First-principles data

At the r²SCAN+U+rVV10 level, CoAl2O4 spinel shows a volume per atom of 9 A^3/atom.
At the r2SCAN level, LaMg34B70 [P6/m] shows a volume per atom of 10 A^3/atom.
At the r2SCAN level, Ni4As3P2 [P-6m2] shows a volume per atom of 14 A^3/atom.
At the r²SCAN+U level, ZnNi12O6(OH)10F4 [Cm] shows a volume per atom of 9 A^3/atom.
At the r2SCAN level, Os3IrAl5Si [P4mm] shows a volume per atom of 14 A^3/atom.
At the r2SCAN level, W3Ni12Ge [P4/mmm] shows a volume per atom of 11 A^3/atom.
According to r2SCAN, Fe4GaGe [P-62m] has a volume per atom of 15 A^3/atom.
At the r2SCAN level, PtCuZn2 [I4/mmm] shows a volume per atom of 13 A^3/atom.
At the r2SCAN level, Be2Si2C3 [I-4m2] shows a volume per atom of 9 A^3/atom.
At the r2SCAN level, NbV3O10 [P21] shows a volume per atom of 15 A^3/atom.
At the r2SCAN level, Ta2Co3Ga [P63/mmc] shows a volume per atom of 14 A^3/atom.
At the r²SCANh level, Mg15Hf16GeN32 [P-4m2] shows a volume per atom of 11 A^3/atom.
According to r2SCAN, Hf3Hg2N2 [R-3m] has a volume per atom of 16 A^3/atom.
At the r²SCAN+U level, MnTe2O5 [Pbcn] shows a volume per atom of 16 A^3/atom. Experimentally, MnTe2O5 (Pbcn) has a volume of 15.40 Å³/atom (diffraction).
At the HSEsol level, Na2S2O7 [C2] shows a volume per atom of 13 A^3/atom. When Na2S2O7 (P-1) is measured, the volume is 12.47 Å³/atom (diffraction).
At the r²SCANh level, Mg3AsN [Imma] shows a volume per atom of 15 A^3/atom.